Calculated properties

SnZnTe2 in #160 by EV93 (remark: doubtful) -> average high-frequency dielectric constant 10.18, directionally averaged long-wavelength refractive index 3.191
HgCd3S4 in #160, at the lattice parameters of HgZn3S4 by r²SCAN (remark: doubtful) -> average high-frequency dielectric constant 6.207, directionally averaged long-wavelength refractive index 2.491
AuAsS2 in P-1 by GGA-PBEsol -> average high-frequency dielectric constant 10.88, directionally averaged long-wavelength refractive index 3.298
ZnCd2Te3 in Cmc21 by GGA-PBEsol (remark: doubtful) -> average high-frequency dielectric constant 8.726, directionally averaged long-wavelength refractive index 2.954
CaGeAs2O8 in C2/m by r²SCAN -> average high-frequency dielectric constant 3.203, directionally averaged long-wavelength refractive index 1.790
Cs2NaAlBr6 in #225 by PBEsol+D3(BJ) -> average high-frequency dielectric constant 3.290, directionally averaged long-wavelength refractive index 1.814, birefringence (n_e − n_o) 0.000
CdZnSSe in #25 by SG4 (remark: doubtful) -> average high-frequency dielectric constant 6.970, directionally averaged long-wavelength refractive index 2.640
Cd4Pb2SSe5 in P3m1 by GGA-PBEsol (remark: doubtful) -> average high-frequency dielectric constant 8.013, directionally averaged long-wavelength refractive index 2.831
Zr3SiO8 in #121 by r2SCAN+D3(BJ) -> average high-frequency dielectric constant 4.617, directionally averaged long-wavelength refractive index 2.149, birefringence (n_e − n_o) -0.069
Tl2H2IBr3 in #42 by r²SCAN -> average high-frequency dielectric constant 4.295, directionally averaged long-wavelength refractive index 2.072
CsRbAg2Se2 in #99 by r2SCAN+D3(BJ) (remark: doubtful) -> average high-frequency dielectric constant 5.487, directionally averaged long-wavelength refractive index 2.342
SrClBr in #11 by GGA-PBEsol -> average high-frequency dielectric constant 3.059, directionally averaged long-wavelength refractive index 1.749
Cs2GeCl2I2 in #139, at the lattice parameters of Cs2SnCl2I2 by GGA-PBEsol (remark: doubtful: two programs disagree under PBEsol) -> average high-frequency dielectric constant 4.308, directionally averaged long-wavelength refractive index 2.076
K2MgSiS4 in #121 by r²SCAN -> average high-frequency dielectric constant 3.796, directionally averaged long-wavelength refractive index 1.948, birefringence (n_e − n_o) 0.097
LuInC3N6 in #161 by r²SCAN -> average high-frequency dielectric constant 3.695, directionally averaged long-wavelength refractive index 1.922, birefringence (n_e − n_o) 0.538
MgZnSi2P4 in I-4 by AK13 -> average high-frequency dielectric constant 7.401, directionally averaged long-wavelength refractive index 2.720
RbCaAt3 in #194 by GGA-PBEsol -> average high-frequency dielectric constant 4.037, directionally averaged long-wavelength refractive index 2.009, birefringence (n_e − n_o) -0.021
RbMgSb in #129, at 1 GPa by LDA (remark: doubtful) -> average high-frequency dielectric constant 7.780, directionally averaged long-wavelength refractive index 2.789
zinc-blende BeSe, at 20 GPa by PBEsol+D3(BJ) -> average high-frequency dielectric constant 6.495, directionally averaged long-wavelength refractive index 2.549, birefringence (n_e − n_o) 0.000 [experiment: BeSe (F-43m) at ambient pressure: electronic permittivity 6.1]
kesterite Ag2ZnGeS4 in #82 by GGA-PBEsol (remark: doubtful) -> average high-frequency dielectric constant 8.085, directionally averaged long-wavelength refractive index 2.844
Lu4Se3O4 in #38 by GGA-PBEsol (remark: doubtful) -> average high-frequency dielectric constant 14.12, directionally averaged long-wavelength refractive index 3.757
Zn7Se4S2Te in #8 by GGA-PBEsol (remark: doubtful) -> average high-frequency dielectric constant 7.350, directionally averaged long-wavelength refractive index 2.711
MgZn7O8 in #156, under biaxial strain of -1.5% in the (0001) plane by GGA-PBEsol (remark: doubtful) -> average high-frequency dielectric constant 4.752, directionally averaged long-wavelength refractive index 2.180
Sc2S3 in #11 by r²SCAN -> average high-frequency dielectric constant 6.579, directionally averaged long-wavelength refractive index 2.565
MgZn3Se4 in Pm, on the lattice of MgZn3S4 by GGA-PBEsol -> average high-frequency dielectric constant 6.506, directionally averaged long-wavelength refractive index 2.551
MgTeO4 in #82 by GGA-PBEsol -> average high-frequency dielectric constant 2.307, directionally averaged long-wavelength refractive index 1.519, birefringence (n_e − n_o) 0.013
InSnF5 in #71 by r²SCAN -> average high-frequency dielectric constant 2.587, directionally averaged long-wavelength refractive index 1.609
Hf2TiGeC4 in #156 by GGA-PBEsol (remark: doubtful) -> average high-frequency dielectric constant 14.53, mean κ_lat (T = 300 K) 28.47 W/(m·K), lattice thermal conductivity perpendicular to the c axis at 300 K 38.64 W/(m·K), κ_L along the c axis at 300 K 8.137 W/(m·K), average lattice thermal conductivity of the isotopically pure crystal at 300 K 30.64 W/(m·K), directionally averaged long-wavelength refractive index 3.812
In2P2S2Te3Se3 in #1 by r2SCAN+D4 (remark: doubtful) -> average high-frequency dielectric constant 7.062, directionally averaged long-wavelength refractive index 2.657
MgAl2Se4 spinel by AK13 -> average high-frequency dielectric constant 5.354, directionally averaged long-wavelength refractive index 2.314, birefringence (n_e − n_o) 0.000
BaSr4O5 in #12 by GGA-PBEsol -> average high-frequency dielectric constant 3.974, directionally averaged long-wavelength refractive index 1.994
ZnSe in #156, under biaxial strain of +2% in the (0001) plane by GGA-PBEsol (remark: doubtful) -> average high-frequency dielectric constant 7.427, directionally averaged long-wavelength refractive index 2.725 [experiment: unstrained ZnSe (F-43m): electronic permittivity 5.9; unstrained ZnSe (phase not stated): refractive index 2.66 (single crystal, at 550 nm, cubic)]